Q: What does r2SCAN meta-GGA give for Ag1 Ga5 Sn1 [P4/mmm]?
A: The atomic volume is 20.0 A^3/atom.

Task: estimate the r2SCAN meta-GGA result for PbCd2O4 [Pbam].
Answer: atomic volume 13.4 A^3/atom

Task: estimate the r2SCAN meta-GGA result for Fe3CoP4 [Pm].
Answer: atomic volume 11.3 A^3/atom

Q: What does r2SCAN+U give for Ba2Cu2AmNbO8 [P4/mmm]?
A: The atomic volume is 13.4 A^3/atom.

Task: estimate the r2SCAN+rVV10 result for C7H6CuN4 [Cmcm].
Answer: atomic volume 10.5 A^3/atom
When it is measured, the volume is 10.96 Å³/atom (298 K, diffraction).

Q: What does r2SCAN+rVV10 give for Cs2CeCl6 [P-3m1]?
A: The atomic volume is 31.7 A^3/atom.
Measurements on it find a volume of 32.48 Å³/atom (diffraction).

Task: estimate the r2SCAN+rVV10 result for Br1 Cs1 Cu2 I2 [P2<sub>1</sub>/m].
Answer: atomic volume 32.1 A^3/atom

Q: What does r2SCAN meta-GGA give for Ga2 Ir2 La1 Y1 [P-3m1]?
A: The atomic volume is 20.9 A^3/atom.

Task: estimate the r2SCAN meta-GGA result for SrEu(OH)2Br2 [Cm].
Answer: atomic volume 19.2 A^3/atom

Task: estimate the r2SCAN meta-GGA result for Ni4 Pd1 [Immm].
Answer: atomic volume 11.5 A^3/atom

Q: What does r2SCAN+rVV10 give for Ba2 S5 Sn1 [P2<sub>1</sub>/c]?
A: The atomic volume is 26.9 A^3/atom.

Task: estimate the r2SCAN meta-GGA result for Mn1 Pd6 Rh1 [C2/m].
Answer: atomic volume 14.8 A^3/atom

Q: What does r2SCAN meta-GGA give for Al4 Pd3 Pt1 Y2 [P-4m2]?
A: The atomic volume is 18.4 A^3/atom.

Task: estimate the r2SCAN+U+rVV10 result for Cl6 Cr1 Rb1 Sr1 [P-31c].
Answer: atomic volume 30.7 A^3/atom

Task: estimate the r2SCAN meta-GGA result for YbNiGa [Pnma].
Answer: atomic volume 17.4 A^3/atom

Q: What does r2SCAN meta-GGA give for Cu1 In1 La1 Zn1 [F-43m]?
A: The atomic volume is 20.9 A^3/atom.

Q: What does r2SCAN+rVV10 give for Ba2 P2 Pd1 [C2/m]?
A: The atomic volume is 26.5 A^3/atom.

Q: What does r2SCAN meta-GGA give for Au1 La1 S3 Sr1 [Cmcm]?
A: The atomic volume is 24.7 A^3/atom.

Q: What does r2SCAN+rVV10 give for Bi1 Cu1 Hf1 [Pmma]?
A: The atomic volume is 22.4 A^3/atom.

Q: What does r2SCAN meta-GGA give for Nb2 Ni1 S4 [C2/m]?
A: The atomic volume is 16.8 A^3/atom.

Task: estimate the r2SCAN meta-GGA result for O14 Rb2 Se2 U3 [P-1].
Answer: atomic volume 18.5 A^3/atom

Task: estimate the r2SCAN+rVV10 result for C<sub>7</sub>H<sub>9</sub>FN<sub>2</sub>O<sub>2</sub> [P-1].
Answer: atomic volume 8.8 A^3/atom
Experiment gives it a volume of 9.72 Å³/atom (296 K, diffraction).

Q: What does r2SCAN meta-GGA give for Al3 Mg1 Zn3 [P6<sub>3</sub>/m]?
A: The atomic volume is 16.1 A^3/atom.

Task: estimate the r2SCAN meta-GGA result for Cd1 In1 La2 [Fm-3m].
Answer: atomic volume 30.9 A^3/atom

Q: What does r2SCAN+U+rVV10 give for cesium tetrachlorochromate(II) (Cs<sub>2</sub>CrCl<sub>4</sub>) [Cmce]?
A: The atomic volume is 31.2 A^3/atom.

Q: What does r2SCAN+rVV10 give for Rb2AcUSe4 [P2/m]?
A: The atomic volume is 34.1 A^3/atom.

Q: What does r2SCAN meta-GGA give for As2 Ca1 Co4 [P4<sub>2</sub>/mnm]?
A: The atomic volume is 14.3 A^3/atom.

Q: What does r2SCAN meta-GGA give for YMgCuIn [F-43m]?
A: The atomic volume is 21.1 A^3/atom.

Q: What does r2SCAN meta-GGA give for AlB2-type lutetium diboride?
A: The atomic volume is 11.1 A^3/atom.
In experiments on it, the volume is 11.26 Å³/atom (diffraction).

Task: estimate the r2SCAN+U result for NaPuVCl6 [P-31c].
Answer: atomic volume 26.5 A^3/atom

Task: estimate the r2SCAN meta-GGA result for HfTi2C [R-3m].
Answer: atomic volume 15.4 A^3/atom

Q: What does r2SCAN meta-GGA give for Bi4 O19 Pd6 [I23]?
A: The atomic volume is 12.1 A^3/atom.